DFT results

When hafnium zirconium niobium nitride (HfZr4NbN6) (#8) (biaxially strained by -1.5% in the (001) plane) is calculated with r²SCAN, the atomic volume is 11.5 Å³/atom.
We ran PBEsol on Nb2C (niobium subcarbide) (#164) (+2.4% biaxial strain in (0001), no Poisson relaxation) and found that its mean nearest-neighbor separation is 2.207 Å, its shortest Nb–neighbor distance in the first coordination shell is 2.207 Å and its longest Nb–X distance (X = first-shell neighbor) is 2.207 Å.
We ran MACE-MPA-0 (machine-learned potential) on Al2As2In3Sb3 (#44) (-2.25% biaxial strain in (001), no Poisson relaxation) and found that its elastic strain energy is 11.04 meV/atom and its direction-averaged in-plane stress σip (positive for tension) is -2.691 GPa.
We ran PBE on tantalum titanium vanadium silicide (TaTi2VSi4) (#47) (biaxially strained by -1.2% in the (001) plane) and found that its a-axis length is 3.483 Å, its b-axis length is 4.374 Å, its c lattice constant is 7.563 Å, its density is 6.339 g/cm^3, its mean nearest-neighbor separation is 2.550 Å and its shortest Si–neighbor distance in the first coordination shell is 2.526 Å.
When KPdIn intermetallic (#216) (under 4.5 GPa) is calculated with PBE, the a-axis length is 6.763 Å, the density is 5.591 g/cm^3, the mean nearest-neighbor separation is 2.928 Å, the shortest In–neighbor distance in the first coordination shell is 2.928 Å, the longest In–X distance (X = first-shell neighbor) is 2.928 Å and the (V − V0)/V0 is -11.03 %.
When CoNiC2O6 (R-3) (+1.6% biaxial strain in the (10-10) plane) is calculated with PBE, the c lattice constant is 15.20 Å, the density is 4.121 g/cm^3, the mean nearest-neighbor separation is 1.460 Å, the shortest Ni–neighbor distance in the first coordination shell is 2.089 Å, the longest Ni–X distance (X = first-shell neighbor) is 2.134 Å and the lattice strain Δd/d0 of the (10-10) planes is -1.111 %.
When K2Hf2O5 (Pnna) (-2.25% biaxial strain in the (001) plane) is calculated with PBEsol, the direction-averaged in-plane stress σip (positive for tension) is -5.156 GPa.
We ran PBE on YLuTa2O8 (P2) and found that its ΔEf is -3.29 eV/atom.
We ran MACE-MPA-0+D3(BJ) (machine-learned potential) on Mo2S7SeW2 (#6) (biaxially strained by -0.5% in the (001) plane) and found that its elastic strain energy is 0.944 meV/atom and its direction-averaged in-plane stress σip (positive for tension) is -1.687 GPa.
When SrHfO3 (orthorhombic perovskite, Pnma) is measured, the shear modulus is 87.9 GPa (ceramic, 298 K, 91% dense, ultrasonic pulse-echo) and the Young's modulus is 220 GPa (ceramic, 298 K, 91% dense, ultrasonic pulse-echo). We ran r²SCAN on cubic SrHfO3 (Pm-3m) and found that its GH is 110.1 GPa, its VRH-averaged elastic modulus E is 274.4 GPa, its C11 is 377.2 GPa, its C12 is 81.90 GPa and its C44 is 90.33 GPa.
We ran LDA on aluminum indium nitride (AlIn3N4) (#8) (biaxially strained by -1.5% in the (010) plane) and found that its calculated min. direct gap is 0.656 eV.
In the lab, unstrained CuGaO2 (R-3m) shows a volume of 11.32 Å³/atom (diffraction). When 2H delafossite copper gallium oxide (biaxially strained by +2% in the (0001) plane) is calculated with PET-MAD-S 1.6 (machine-learned potential), the atomic volume is 11.3 Å³/atom.
We ran PBE on Al3AsP2 (#156) and found that its atomic volume is 21.8 Å³/atom.
In the lab, VPt3 (phase not stated) shows an ordered moment of 1 μB (for V, 1.7 K, atomically ordered). When VPt3 intermetallic (#221) is calculated with PBEsol, the average Fermi velocity is 2.665 10⁵ m/s, the spin polarization P close to the Fermi level is 73.11 %, the maximum site-projected spin moment is 1.377 μ_B, the Drude ħω_p (rms average over x, y and z) is 4.550 eV and the directionally averaged resistivity–mean free path product is 8.552 10⁻¹⁶ Ω m².
When BaCaMn2Bi4 intermetallic (#99) (biaxially strained by -2% in the (100) plane) is calculated with PBEsol (remark: not the ground state), the calculated energy band gap is 0.00 eV.
When hafnium titanium oxide (HfTi3O8) (#8) (under 10 GPa) is calculated with PBE, the effective mass of electrons is 2.25 m_e.
We ran HSE06 on lutetium gallium niobium oxide (Lu4GaNbO10) (#9) and found that its calculated min. direct gap is 5.067 eV.
We ran PBE on Au4NiAgSn6 intermetallic (#156) and found that its electronic density of states near the Fermi level (within about 0.4 eV) is 0.384 states/eV per atom.
We ran HSE06 on HfTiO4 (hafnium titanate) (#119) (under 5 GPa) and found that its calculated min. direct gap is 4.144 eV.
When a sheet of PbMnCl2I2 (+4.8% biaxial strain in its plane) is calculated with revPBE, the effective mass of electrons is 2.30 m_e.
We ran PBEsol on magnesium zinc tungsten oxide (MgZnW2O8) (#3) and found that its atomic volume is 10.9 Å³/atom.
When MgSc2C2 (P-6m2) is calculated with r²SCAN, the ΔEf is -0.02 eV/atom.
When titanium molybdenum nitride (TiMoN2) (#187) (+1.5% [0001] uniaxial strain, lateral dimensions fixed) is calculated with PBE, the mean nearest-neighbor separation is 2.167 Å, the shortest N–neighbor distance in the first coordination shell is 2.143 Å and the longest N–X distance (X = first-shell neighbor) is 2.207 Å.
When BaBiO3 (C2/m) is measured, the volume is 16.42 Å³/atom (diffraction). When simple cubic barium bismuthate is calculated with PBE, the atomic volume is 17.3 Å³/atom.